Computed values

Experiment gives HfO2 (P21/c) a volume of 11.53 Å³/atom (diffraction). We ran PBE on HfO2 (Pca21) and found that its V/N is 11.4 Å3/atom.
We ran revPBE on a (111) slab of Ni3Fe (thickness ≈ 8 Å, Co substituted for the outermost Ni) and found that its DOS within ~0.2 eV of E_F is 0.933 states/eV per atom and its maximum local spin moment is 2.842 μB.
We ran PET-MAD-S 1.6 (machine-learned potential) on a (010) slab of lautite (CuAsS) (slab thickness = 7.7 Å) and found that its specific surface energy is 0.50 J m-2.
We ran HSE06 on ScAlN2 (P4/mmm) and found that its calculated electronic band gap is 1.83 eV.